DFT results

Crystal; Space group; System; Theory; Remark; Result; measured
trigonal ordered Sn0.75Si0.25O2; P3, trigonal; -; rigid-ion Morse (force field); -; bulk modulus 50 GPa; -
monoclinic Nb2W2CN3; Pm, monoclinic; -; r²SCAN; -; N(E) within ~0.2 eV of E_F 0.249 states/eV per atom; -
orthorhombic ordered BaPdTe0.25Se0.75; Imm2, orthorhombic; -; GAM; -; calculated band gap E_g 0.00 eV; -
YTiCu2; P4/mmm; on the lattice of YTiRu2; vdW-DF-cx; -; "N(E) within ~0.2 eV of E_F 1.084 states/eV per atom; ⟨v_F⟩ 2.567 10⁵ m/s; spin polarization near the Fermi level 29.23 %; largest on-site spin moment 0.369 Bohr magnetons"; -
monoclinic Cu2CoCrO4; C2/m, monoclinic; +2.4% equibiaxial strain in (001), other strain components zero; PBEsol; -; "average nearest-neighbour interatomic distance 1.874 Å; shortest bond length from O to its first coordination sphere 1.842 Å; largest O–ligand distance in the first coordination shell 1.988 Å"; -
BaSi2; C2/m; -; vdW-DF-C09; -; cell volume per atom 24.9 Å³/atom; BaSi2 (P-3m1): volume = 25.20 Å³/atom (diffraction)
YTiNi4Ga2; P-6m2; -; SevenNet-l3i5 (machine-learned potential); -; "modulus of rigidity (Hill average) 34.61 GPa; E_VRH 95.56 GPa; elastic tensor component C11 198.9 GPa; elastic tensor component C12 121.8 GPa; elastic tensor component C13 101.2 GPa; elastic tensor component C33 165.7 GPa"; -
orthorhombic TiSn3O8; Immm, orthorhombic; -; PBEsol; doubtful: two programs disagree under PBEsol; static dielectric constant ε_0 22.0; -
GdScO3; Pnma; -; HSE06; -; lowest optical-branch frequency at the BZ center (negative for an imaginary mode) 84.70 cm^-1; -
tetragonal SrPtGe2Si; I4mm, tetragonal; -; HSE06; -; calculated band gap E_g 0.00 eV; -
LuAlCl6; C2; -; MACE-MPA-0+D3(BJ) (machine-learned potential); -; lowest optical-branch frequency at the BZ center (negative for an imaginary mode) 55.88 cm^-1; -
tetragonal Mn3FeAl4; P4/mmm, tetragonal; biaxial ε_∥ = -1.5%, (110) plane; v2-sregTM; -; "N(E) within ~0.2 eV of E_F 0.568 states/eV per atom; spin polarization near the Fermi level -59.50 %; largest on-site spin moment 2.050 Bohr magnetons"; -
monoclinic LuScSe2O6F2; Pm, monoclinic; -; r²SCAN; doubtful: the cell and its end members may not have kept one structure; ΔE_mix vs. P21/m ScSeO3F and P21/m LuSeO3F 12.13 meV per atom; -
monoclinic ordered InGaTe0.5S2.5; Cm, monoclinic; -; HSE06+D3(BJ); -; bulk modulus 42 GPa; -
hexagonal TiClI3; P6_3mc, hexagonal; at 6 gigapascals; HSE06+D3; without LO-TO splitting; top zone-centre optical mode 481 cm^-1; -
tetragonal Ga2AsBi; I-42d, tetragonal; -; r²SCAN; -; cell volume per atom 27.0 Å³/atom; -
rhombohedral CsK2InCl6; R3, rhombohedral; biaxial ε_∥ = -2%, (0001) plane; B3PW91; -; calculated minimum direct band gap 5.585 eV; -
monoclinic Pb6SSe5; C2/m, monoclinic; -; PET-OMAD-S (machine-learned potential); -; formation enthalpy -0.53 eV per atom; -
orthorhombic KCuS; Cmcm, orthorhombic; -; r²SCAN; -; "density 3.472 g/cm3; average nearest-neighbour interatomic distance 2.622 Å; cell length a 3.959 Å; b lattice parameter 6.857 Å; unit-cell parameter c 9.492 Å; mean distance d_avg of the 2 nearest atoms from the K site 3.295 Å"; -
tetragonal AgGa3; P4/mmm, tetragonal; -; r²SCAN; -; formation enthalpy 0.11 eV per atom; -
monoclinic RbAgSeTe2; C2/c, monoclinic; -; vdW-DF3-opt2; doubtful: it includes the strain energy of another functional's geometry; formation enthalpy -0.37 eV per atom; -
MgCdHg2Se4; I-42m; -; PET-OMAD-S (machine-learned potential); -; "lowest optical-branch frequency at the BZ center (negative for an imaginary mode) 19.26 cm^-1; Tr(κ_L)/3 at 300 K 0.766 W/(m K); κ_lat ⊥ c at 300 K 0.831 W/(m K); lattice thermal conductivity κ_L along c at 300 K 0.635 W/(m K); average κ_L at 300 K (isotopically pure) 0.770 W/(m K)"; -
trigonal Co2Al3; P-3m1, trigonal; -; EAM (force field); -; lowest optical-branch frequency at the BZ center (negative for an imaginary mode) 104.2 cm^-1; -
rhombohedral Sr3W2O9; R-3m, rhombohedral; -; PET-MAD-S 1.6+D3(BJ) (machine-learned potential); -; bulk modulus 128 GPa; -